First-principles data

According to PET-MAD-S 1.6 (machine-learned potential), B1 Ca1 Cs1 N2 [#119] has a softest optical mode frequency at q = 0 (negative if unstable) of -213.2 cm⁻¹.
According to r²SCAN, Ca1 Ra1 Se2 [#166] has an electron band mass of 0.42 m_0.
According to PET-OMAD-S (machine-learned potential), Cd1 P4 S1 Sc4 [#160] has a K0 of 71 GPa.
At the r²SCAN level, InGa2AsNSb [P1] shows a DOS within ~0.4 eV of EF of 0.059 states/eV per atom and a mixing enthalpy with respect to Cm InGa2As2Sb and Cm InGa2N2Sb of 11.07 meV atom⁻¹.
According to GGA-PBEsol, mercury oxide [#186] has a mean atomic volume of 17.3 Å^3/atom. Experimentally, HgO (Imm2) has a volume of 16.13 Å³/atom (diffraction).
At the optB88-vdW level, Nb1 Si6 V1 W1 [#42] shows a DOS within ~0.2 eV of EF of 0.322 states/eV per atom.
According to HSE, As1 Ge1 Mg1 P1 [#24] has a calculated energy gap of 1.96 eV.
According to r²SCAN, Au1 Ga1 La1 Mg1 [#216] has a softest optical mode frequency at q = 0 (negative if unstable) of 72.16 cm⁻¹.
At the r²SCAN level, Ag5 Pd1 [#189] (keeping the Ag5In lattice) shows a softest optical mode frequency at q = 0 (negative if unstable) of 61.07 cm⁻¹.
According to r²SCAN, Al2 Rh1 Ru2 Ti1 [#65] (+2.4% [010] uniaxial strain) has a DOS within ~0.2 eV of EF of 0.349 states/eV per atom, an E_strain of 7.150 meV atom⁻¹ and a σ (uniaxial, tension positive) of 6.932 GPa.
At the HSE level, VTiCN [R3m] shows a DOS within ~0.2 eV of EF of 0.296 states/eV per atom and a mean carrier speed at the Fermi energy of 5.748 10⁵ m/s.
At the r²SCAN level, Ru2Al2Ge [P-3m1] (remark: without LO-TO splitting) shows a highest phonon wavenumber at q = 0 (without LO–TO splitting) of 365 cm⁻¹.
According to HSE, NbW5V2 [I4/mmm] has a K0 of 281 GPa.
At the r²SCAN+D3(BJ) level, alpha-tetrafluoromethane [#15] (at p = 1 GPa) shows a mean atomic volume of 11.5 Å^3/atom. Experimentally, CF4 (C2/c) at ambient pressure has a volume of 13.28 Å³/atom (diffraction).
According to GGA-PBEsol, C2 Mo1 V2 [#166] has a calculated energy gap of 0.00 eV.
At the OFR2 level, Mg1 Ni1 O2 [#141] (+1% biaxial strain parallel to (001)) (remark: not the ground state) shows a highest spin moment of any atom of 1.618 μB.